Calculations on HfWN2 [P-6m2] (+2% biaxial strain in the (10-10) plane) with LDA yield a computed energy gap of 0.00 eV.
Calculations on a 2D sheet of Sn3Se4S2 (uniaxial strain εyy = +2%, y in-plane and ⊥ shortest lattice vector) with PET-OMat-S (machine-learned potential) yield a ΔE vs. the undeformed cell of 2.790 meV/atom and a σ2D (uniaxial, tensile positive) of 1.015 N/m.
With GGA-PBE, we obtain for KH [Fm-3m] a computed Eg^dir of 3.433 eV.
With TPSS, we obtain for a 2D sheet of antimony selenide (Sb2Se3) an ionisation energy of 5.51 eV.
Calculations on LuGa2AlO6 [R3] with GGA-PBE yield a ρ of 6.939 g/cc, an average nearest-neighbor distance of 1.954 Å, a unit-cell parameter a of 5.168 Å, a cell length c of 13.58 Å and a mean distance between the lutetium site and the 6 closest atoms of 2.219 Å.
With WC, we obtain for tin carbide (SnC) [P63mc, no. 186] an electron band mass of 0.08 m_e.
With GGA-PBEsol, we obtain for 2H-SiGe a polycrystalline longitudinal elastic wave velocity vl of 6.331 km s⁻¹, a polycrystalline transverse sound velocity of 3.783 km s⁻¹ and a Debye temperature ΘD from the average sound velocity of 448.7 K.
Calculations on Hg3Te2S [P-3m1, no. 164] (at the lattice parameters of In3Te2S) with LDA (remark: doubtful) yield a DOS within ~0.2 eV of EF of 0.529 states/eV per atom.
With PET-OMAD-S (machine-learned potential), we obtain for TeMoO6 [P6/mmm, no. 191] a cell volume per atom of 15.2 Å³ per atom.
With PET-OMat-S (machine-learned potential), we obtain for Zr2CoCu [Pm, no. 6] a cell volume per atom of 17.0 Å³ per atom.
Calculations on Ba2OsAlO6 [Fm-3m, no. 225] with r²SCAN (remark: not the ground state) yield a computed energy gap of 0.60 eV.
With revTPSS, we obtain for KLaTi2O6 [Amm2, no. 38] a computed Eg^dir of 2.557 eV.
With GGA-PBE, we obtain for rutile tin dioxide a cell volume per atom of 12.6 Å³ per atom. In experiments on it, the volume is 11.91 Å³/atom (diffraction).
With PET-OMat-S+D3(BJ) (machine-learned potential), we obtain for Ga6N5P [P-6m2, no. 187] a cell volume per atom of 17.1 Å³ per atom.
With r²SCAN, we obtain for Ba4Hf3ZrS12 [P-1] (-1% uniaxial strain along [001]) a unit-cell parameter a of 7.042 Å, a length of lattice vector b of 7.073 Å, a cell length c of 9.866 Å, a ρ of 5.274 g/cc, an average nearest-neighbor distance of 2.642 Å and a smallest first-neighbour distance of barium of 3.149 Å.
With PBE+U, we obtain for Li4CrNi3O8 [R-3m, no. 166] a total magnetic moment per atom of 0.38 μB/atom.